First-principles data

Crystal & Symmetry & System & experimental value & Theory & Remark & Volume [Å³ per atom] \\
\hline
cubic perovskite KNiF3 & Pm-3m & -0.75% biaxial strain in the (001) plane & - & MACE-MPA-0 (machine-learned potential) & not the ground state & 13.3 \\
rhombohedral CdZnSeTe & R3m, No. 160 & - & - & Stillinger-Weber (force field) & - & 28.1 \\
monoclinic ZrGeSiO$_{6}$ & P2, No. 3 & - & - & DFT-PBEsol & - & 18.3 \\
monoclinic NbSnS$_{2}$Se$_{2}$ & Cm, No. 8 & - & - & rev-vdW-DF2 & - & 24.7 \\
orthorhombic WReS$_{2}$Te$_{2}$ & Pmn2$_{1}$, No. 31 & - & - & r2SCAN+D3(BJ) & - & 21.6 \\
orthorhombic TaMoW$_{2}$ & Pmmm, No. 47 & - & - & EAM (force field) & - & 16.3 \\
FeB-type HfSi & - & +0.5% biaxial strain in the (001) plane & unstrained HfSi (Pnma): volume 16.97 Å³/atom (diffraction) & SevenNet-0 (machine-learned potential) & - & 17.3 \\
cubic LaFe$_{4}$P$_{12}$ & Im$\bar{3}$, No. 204 & - & volume 14.13 Å³/atom (diffraction) & DFT-PBEsol & - & 13.6 \\
orthorhombic Tl$_{2}$MnGe$_{2}$O$_{6}$ & Fdd2, No. 43 & - & - & PBE+U & - & 17.9 \\
CdB2HfO6 & R-3 & at 6 GPa & - & DFT-PBEsol & - & 10.4 \\
cubic double perovskite MgSr$_{2}$TeO$_{6}$ & Fm$\bar{3}$m, No. 225 & - & - & LAK & - & 12.6 \\
β1-NiZn & - & - & volume 12.19 Å³/atom (diffraction) & DFT-PBEsol & - & 11.5 \\
rhombohedral Ru$_{2}$NbN$_{2}$ & R3m, No. 160 & - & - & PET-OMAD-S (machine-learned potential) & doubtful: the cell's symmetry or starting geometry may have kept it from a lower structure & 11.4 \\
monoclinic Pb$_{3}$ZrTi$_{2}$O$_{9}$ & Pm, No. 6 & -0.5% uniaxial strain along [010] & - & DFT-PBEsol & - & 13.2 \\
β-Ti$_{3}$Au & - & - & volume 16.54 Å³/atom (diffraction) & DFT (r2SCAN) & - & 16.5 \\
tetragonal Ge$_{2}$HfTiO$_{6}$ & P4/mmm, No. 123 & - & - & MACE-MPA-0 (machine-learned potential) & - & 12.9 \\
trigonal PbSiCSn & P3m1, No. 156 & - & - & rev-vdW-DF2 & - & 22.4 \\
AlAs & - & -2% uniaxial strain along [111] & unstrained AlAs (F-43m): volume 22.67 Å³/atom (diffraction) & GFN1-xTB (tight binding) & - & 21.5 \\
2H-InAs & - & -2% biaxial strain in the (0001) plane & unstrained InAs (F-43m): volume 27.79 Å³/atom (diffraction) & PET-OMat-S+D3(BJ) (machine-learned potential) & - & 27.8 \\
rhombohedral Al$_{4}$NPSb$_{2}$ & R3m, No. 160 & at 2 GPa & - & PET-OMat-S (machine-learned potential) & - & 21.6 \\
hexagonal Be & P6$_{3}$/mmc, No. 194 & - & volume 8.11 Å³/atom (diffraction) & PET-OMAD-S (machine-learned potential) & - & 7.8 \\
orthorhombic Ba$_{2}$ZrTiO$_{6}$ & Pmm2, No. 25 & -0.75% biaxial strain in the (001) plane & - & DFT-PBE & - & 14.3 \\
triclinic CdNiCr$_{2}$O$_{6}$ & P1, No. 1 & - & - & PBE+U & - & 10.9 \\
tetragonal LaOCl & - & -1.5% biaxial strain in the (001) plane & unstrained LaOCl (P4/nmm): volume 19.46 Å³/atom (diffraction) & AM05 & - & 18.9 \\
monoclinic HfCl$_{4}$ & P2/c, No. 13 & - & volume 27.35 Å³/atom (diffraction) & PET-MAD-S 1.6+D3(BJ) (machine-learned potential) & - & 27.2 \\
hexagonal Mg$_{2}$Pt & P6$_{2}$22, No. 180 & +1% biaxial strain in the (10-10) plane & - & DFT (r2SCAN) & - & 18.9 \\
LaAl3C3 & P63/mmc & at 9 GPa & - & DFT-PBEsol & - & 12.6 \\
spinel CdAl$_{2}$O$_{4}$ & - & - & - & CHGNet 0.3.0 (machine-learned potential) & - & 10.8 \\
orthorhombic LaCo$_{2}$NiIn$_{6}$ & Pmmn, No. 59 & - & - & DFT-PBE & - & 20.6 \\
rhombohedral ZnPtF$_{6}$ & R$\bar{3}$, No. 148 & - & volume 12.37 Å³/atom (diffraction) & PW91 & - & 13.3 \\
tetragonal Rh$_{2}$NiAgAl$_{12}$ & I4/mmm, No. 139 & at 6 GPa & - & MACE-MPA-0 (machine-learned potential) & - & 14.6 \\
CsLiZnF4 & P4/mmm & at 8 GPa & - & PET-OMAD-S (machine-learned potential) & - & 13.9 \\